Sc3GaN4 (Cmmm); PBEsol on HSE06 bands + spin-orbit coupling (remark: doubtful); 300 K electron mobility averaged over x, y and z: 448.2 cm²/(V s); average in-plane electron mobility at room temperature (strain plane): 624.4 cm²/(V s); μ$_{n}$ (300 K, normal to strain plane): 95.76 cm²/(V s); μ$_{p}$ at room temperature (isotropic average): 207.0 cm²/(V s); mean in-plane hole mobility at room temperature (plane of strain): 250.1 cm²/(V s); hole mobility μ$_{⊥}$ at room temperature (perpendicular to the strain plane): 120.8 cm²/(V s)
hexagonal Mn$_{3}$Ge (P6$_{3}$/mmc, hexagonal); WC; average DOS within approximately ±0.2 eV of the Fermi level: 1.466 states/eV per atom; degree of spin polarisation around E$_{F}$: -8.28 %; largest atomic spin magnetic moment: 2.611 Bohr magnetons; vs experimental value: ordered moment = 2.2 μB (hexagonal, breathing kagome, for Mn, 10 K, polarized neutron diffraction)